DFT results

Within r2SCAN meta-GGA, Mg4Rh3Pt [I4/mmm] is found to have a bulk modulus of 131 GPa.
Within r2SCAN meta-GGA, calcium metagermanate perovskite [Pnma] is found to have a bulk modulus of 199 GPa. As measured, it has a bulk modulus of 194.6 GPa (ultrasonic interferometry with synchrotron X-rays).
Within r2SCAN+rVV10, BaTm2Te4 [Pnma] is found to have a bulk modulus of 46 GPa.
BaTaF7 [P21/m] was studied in r2SCAN meta-GGA, where its bulk modulus equals 46 GPa.
La8SiTe4S3 [R-3m] was studied in r2SCAN+rVV10, where its bulk modulus equals 67 GPa.
Within r2SCAN+rVV10, Sr2Sb2O2Te3 [C2/m] is found to have a bulk modulus of 38 GPa.
Within r2SCAN meta-GGA, NaLiB2N2H10 [P-1] is found to have a bulk modulus of 16 GPa.
Hf3Zr3NbN8 [R-3m] was studied in r2SCAN meta-GGA, where its bulk modulus equals 246 GPa.
CdAlAsSe [R3m] was studied in r2SCAN+rVV10, where its bulk modulus equals 65 GPa.
Pt5HgP [P4/mmm] was studied in r2SCAN meta-GGA, where its bulk modulus equals 218 GPa.
Within r2SCAN meta-GGA, LiSrPO4 (lithium strontium phosphate) [P61] is found to have a bulk modulus of 75 GPa.
La2Pt2Au3 [C2/m] was studied in r2SCAN meta-GGA, where its bulk modulus equals 106 GPa.
Within r2SCAN+rVV10, La3YS6 [R-3] is found to have a bulk modulus of 64 GPa.
ScZrP [P-62m] was studied in r2SCAN meta-GGA, where its bulk modulus equals 127 GPa.
Within r2SCAN+rVV10, TlPuTe2 [R-3m] is found to have a bulk modulus of 33 GPa.
Within r2SCAN+rVV10, Sr2AgP [R-3m] is found to have a bulk modulus of 30 GPa.
MnCu5Al6 [Immm] was studied in r2SCAN meta-GGA, where its bulk modulus equals 130 GPa.
ZrRh4Zn2Si [P4/mmm] was studied in r2SCAN meta-GGA, where its bulk modulus equals 210 GPa.
Within r2SCAN+rVV10, Hf2PS2 [R-3m] is found to have a bulk modulus of 53 GPa.
MnAsS4 [C2/m] was studied in r2SCAN+rVV10, where its bulk modulus equals 41 GPa.
Within r2SCAN+U, LiNiO2 (lithium nickel oxide) [C2/m] is found to have a bulk modulus of 136 GPa.
Within r2SCAN meta-GGA, Co2Te3 [R-3c] is found to have a bulk modulus of 74 GPa.
La2PdAl3 [R-3m] was studied in r2SCAN meta-GGA, where its bulk modulus equals 80 GPa.
CaFe2O(BO3)2 [R32] was studied in r2SCAN+U, where its bulk modulus equals 87 GPa.